Calculated properties

Task: estimate the CHGNet 0.3.0 (machine-learned potential) result for lithium zinc phosphide (LiZnP) (F$\bar{4}$3m, no. 216).
Answer: bulk modulus B$_0$ 54 GPa

Q: What does rSCAN give for bismuth aluminum ruthenium oxide (Bi$_2$AlRuO$_6$) (R3, no. 146) (remark: doubtful: it includes the strain energy of another functional's geometry)?
A: The enthalpy of formation is -1.67 eV/atom.

Task: estimate the PBEsol result for MoCu (R-3m).
Answer: cell volume per atom 13.6 Å³ per atom

Q: What does PBEsol give for tungsten niobium carbide (WNbC$_2$) (R$\bar{3}$m, no. 166)?
A: The near-Fermi-level density of states (DOS, window half-width ≈ 0.2 eV) is 0.428 states/eV per atom.

Q: What does PBEsol give for intermetallic AgCuCd (Imma, no. 74) (-0.75% strain applied along the [001] axis)?
A: The maximum distance from Ag to its first-shell neighbors is 3.060 Å and the mean strain normal to the load axis is 0.339 %.

Q: What does PET-OMat-S+D3(BJ) (machine-learned potential) give for BiAsSeTe2 (R3m)?
A: The bulk modulus B$_0$ is 38 GPa.

Task: estimate the MACE-MPA-0 (machine-learned potential) result for hafnium niobium carbide (Hf$_3$Nb$_3$C$_5$) (Cm, no. 8).
Answer: bulk modulus B$_0$ 240 GPa

Task: estimate the LDA result for magnesium gallium antimonide (Mg$_6$GaSb) (Pmm2, no. 25) (remark: doubtful: it includes the strain energy of another functional's geometry).
Answer: enthalpy of formation -0.09 eV/atom

Q: What does GLLB-SC give for InAlSe2 (Cm) (remark: doubtful)?
A: The m$_e$* is 0.34 m0.

Q: What does AM05 give for Ge$_2$STe (P4/mmm, no. 123)?
A: The calculated electronic band gap is 0.00 eV.

Q: What does MACE-MPA-0 (machine-learned potential) give for Ti3NiSi4 (Pm) (-1.5% uniaxial strain along [001])?
A: The strain energy per atom is 0.922 meV atom⁻¹ and the σ$_{uniaxial}$ (tensile > 0) is -1.374 GPa.

Task: estimate the LDA result for ScInGa2O6 (P-3m1).
Answer: directional harmonic mean hole mass ⟨1/m$_h$*⟩⁻¹ 2.058 m0

Task: estimate the SevenNet-0 (machine-learned potential) result for indium gallium yttrium nitride (InGa$_2$YN$_4$) (P$\bar{4}$2m, no. 111).
Answer: c$_{44}$ 58.68 GPa

Q: What does PET-OMat-S (machine-learned potential) give for Sn$_6$SiO$_8$ (P6$_3$mc, no. 186) (-1% strain applied along the [0001] axis)?
A: The cell volume per atom is 18.9 Å³ per atom.
As measured, unstrained Sn6SiO8 (P63mc) has a volume of 18.77 Å³/atom (diffraction).

Q: What does revPBE give for Ga$_7$P$_4$As$_3$ (R3, no. 146)?
A: The directional harmonic mean hole mass ⟨1/m$_h$*⟩⁻¹ is 0.172 m0.

Q: What does PBEsol give for rhodium iridium oxide (RhIrO$_4$) (Cmmm, no. 65) (under 16 GPa) (remark: without LO-TO splitting)?
A: The highest Γ-point phonon frequency is 825 cm-1.